DFT results

When Fe4CoAl2 (R3m) is calculated with DFT-r2SCAN, the theoretical electronic band gap is 0.00 eV.
We ran DFT-r2SCAN on Zr6Ni16Al7 (Fm-3m, #225) and found that its bulk modulus B is 170 GPa.
When Sr3Ga2O6 (P2_1, #4) is calculated with DFT-r2SCAN, the crystal density is 4.65 g cm⁻³, the energy relative to the most stable decomposition products is 48 meV/atom and the atomization energy per atom is 5.15 eV atom⁻¹.
When AgSbBr4 (C2/c, #15) is calculated with G₀W₀@r²SCAN (with r²SCAN's spin-orbit coupling added), the theoretical lowest direct G₀W₀ quasiparticle gap including SOC is 3.24 eV and the theoretical Eg,dir − Eg (G0W0+SOC) is 0.13 eV.
When the Na8TbPaMo8O32(001) surface (I-4, #82) is calculated with DFT-r2SCAN, the surface energy σ is 0.47 J m⁻².
When BaWTeO5F2 (P2_1/c, #14) is calculated with DFT-r2SCAN, the net magnetization is 0.00 μ_B/atom.
When the NbGaGe(110) surface (Fdd2, #43) is calculated with DFT-r2SCAN, the surface energy σ is 1.66 J m⁻².
We ran r²SCAN+rVV10 on ErBiO3 (R3c) and found that its E_f is -2.64 eV atom⁻¹.
When the SrZn2P2(10-11) surface (P-3m1, #164) is calculated with r²SCAN+rVV10, the electron affinity χ from a semilocal functional is 2.62 eV and the ionization potential (semilocal DFT) is 3.66 eV. In experiments on SrZn2P2 (P-3m1), the ionisation energy is 5 eV (powder, photoelectron yield spectroscopy).
When TiSn24Ge7O40 (P1, #1) is calculated with r²SCANh, the theoretical band gap including spin-orbit coupling is 2.39 eV, the crystal density is 5.66 g cm⁻³ and the energy relative to the most stable decomposition products is 106 meV/atom.
When the Ta2MnFe3(11-22) surface (P6_3/mmc, #194) is calculated with DFT-r2SCAN, the surface energy σ is 2.79 J m⁻².
We ran DFT-r2SCAN on the (001) surface of Li3RhH4 (Cmcm) and found that its surface energy σ is 0.43 J m⁻².
When ZrSnO4 (Cmmm) is calculated with DD-r²SCANH with spin-orbit coupling, the excess of the smallest direct bandgap over the fundamental bandgap at the DD-r2SCANH level is 0.00 eV.
We ran DFT-r2SCAN on the (11-23) surface of Ti9O2N4 (P-3c1) and found that its meta-GGA (r2SCAN) adsorption energy for *F is -2.889 eV.
When BaC2O2N4·3H2O (P21/c) is calculated with DD-RSH-CAM, the bandgap calculated with the DD-RSH-CAM functional is 8.12 eV.
When the α-Y(10-10) surface is calculated with DFT-r2SCAN, the surface energy σ is 1.04 J m⁻².
We ran DFT-r2SCAN on the (001) surface of AgCuHgSnSe4 (I-4) and found that its surface energy σ is 0.38 J m⁻².
When the (100) surface of UMgPd6 (P4/mmm) is calculated with DFT-r2SCAN, the surface energy σ is 1.61 J m⁻².
When the Sc6Mg2O(10-10) surface (P-3m1, #164) is calculated with the study of a molecule's splitting in DFT (r²SCAN, on a path from the gas that only a learned potential relaxed) (remark: on (10−10)), the activation barrier Ea for dissociative adsorption of H2(g) calculated with the r2SCAN functional is 0 eV.
We ran r²SCAN+rVV10 on CsY3O5 (Pnma, #62) and found that its net magnetization is 0.00 μ_B/atom.
When Sc4Ni2In5 (Pbam) is calculated with DFT-r2SCAN, the crystal density is 6.55 g cm⁻³, the atomization energy per atom is 3.92 eV atom⁻¹ and the N(EF) is 0.56 per eV per atom.
When Zr3Te2 (I4/mmm, #139) is calculated with r²SCAN+rVV10, the E_f is -0.85 eV atom⁻¹.
We ran DFT-r2SCAN on KZn4Sb3O12 (R3, #146) and found that its theoretical electronic band gap is 2.47 eV.
We ran DFT-r2SCAN on interstitial Se in Hf11N12 (P-1) and found that its Se binding energy (one added atom) is -4.39 eV, its excess volume of the cell with one added Se atom over the pristine cell is 14.4 Å^3 and its change in total magnetization of the cell upon insertion of one Se atom is 0.00 μB.
When Ag4SiO4 (P4_2/n, #86) is calculated with r²SCAN+rVV10, the G-modulus is 13 GPa and the Young's modulus E is 38 GPa.
We ran DFT-r2SCAN on the ThFe2Co3(130) surface (Cmmm, #65) and found that its surface energy σ is 1.87 J m⁻².
When hexagonal La2O2S is calculated with DFT-HSE06, the E_f is -3.33 eV atom⁻¹. In the lab, it shows a formation enthalpy of -1724 kJ/mol (powder, average of compiled experimental values).
When CuGe64 (R-3m, #166) is calculated with DFT-PBEsol, the average volume per atom is 22.7 Å^3/atom.
We ran DD-r²SCANH with spin-orbit coupling on SrBi2O6 (P-31m, #162) and found that its theoretical electronic band gap is 3.74 eV. As measured, it has an optical gap of 2.0 eV (diffuse reflectance).
When CsCu2VSe4 (Ama2, #40) is calculated with r²SCAN+rVV10, the average volume per atom is 25.9 Å^3/atom.
We ran DFT-r2SCAN on Na6In5SnSb6 (P31m, #157) and found that its average volume per atom is 32.1 Å^3/atom.
When the ScAlCO(01-12) surface (R-3m, #166) is calculated with the study of adsorption in HSE06 (starting from r²SCAN's structures) (remark: at this coverage), the hydrogen adsorption energy calculated with the HSE06 hybrid functional is -0.18 eV.